Computed values

formula	symmetry	system	expt.	functional	remark	average volume per atom [A^3/atom]
CuAuIrTi	Pmmm	-	-	DFT (PBEsol)	-	14.3
Ni$_4$CoMn	Pmm2	external pressure of 10 GPa	-	MEAM (force field)	-	10.7
VRuGa	I4mm	-	-	r2SCAN+rVV10	-	13.4
Zn$_4$Cd$_2$Se$_4$STe	P1	-	-	r2SCAN meta-GGA	-	25.0
PdCoSi$_2$	Pmc2$_1$	-	-	optB86b-vdW	-	13.2
Pt$_4$Mo	I4/m	-	-	r2SCAN+rVV10	-	15.0
ordered Sn$_{0.25}$Si$_{0.125}$Ge$_{0.625}$	Cm	-	-	PET-OMat-S (machine-learned potential)	-	26.3
Au$_2$SrSi$_2$	I4/mmm	-	volume 19.36 Å³/atom (diffraction)	r2SCAN+SOC	-	19.7
Sr2K2NiO2Se2	I4/mmm	-	-	r2SCAN meta-GGA	-	21.1
Al$_2$ScSi$_2$	P-3m1	-	-	DFT (PBEsol)	-	18.1
MnFeZnAl3	I4/mmm	-	-	PET-OMat-S (machine-learned potential)	doubtful: it relaxed to a cell whose proportions differ from the given one's by over 8%	13.2
AuCoFe$_3$Ti	R3m	-	-	r2SCAN meta-GGA	doubtful	13.2
ZnBeSe$_2$	Pmn2$_1$	-	-	DFT (PBEsol)	-	19.4
CoGeSTe	Cm	-	-	DFT (PBEsol)	-	19.0
MoVTi$_2$N$_2$	Imm2	-	-	r2SCAN+D3(BJ)+SOC	-	11.7
TiGe	Immm	-	-	HSE06 hybrid DFT	-	16.4
lithium nitrate	R-3c	-	-	SevenNet-l3i5 (machine-learned potential)	-	10.0
CuNb$_2$CS$_2$	P3m1	external pressure of 5 GPa	-	DFT (PBEsol)	-	13.9
RhCaGeSi$_2$	I4mm	-	-	HSEsol	-	17.3
Ti$_3$S$_3$SeTe$_2$	P31m	-	-	rev-vdW-DF2	-	22.5
HfSiO4	I41/amd	-3% uniaxial strain along [110]	unstrained HfSiO4 (I41/amd): volume 10.73 Å³/atom (diffraction)	PET-MAD-S 1.6 (machine-learned potential)	-	10.7
RhLa	P2$_1$/m	-	-	N12	-	23.1
Ba2Ag5BiSe3S3	Cm	-	-	DFT (PBEsol)	-	23.8
TlMgO$_6$I	P312	external pressure of 8 GPa	-	r2SCAN meta-GGA	-	11.5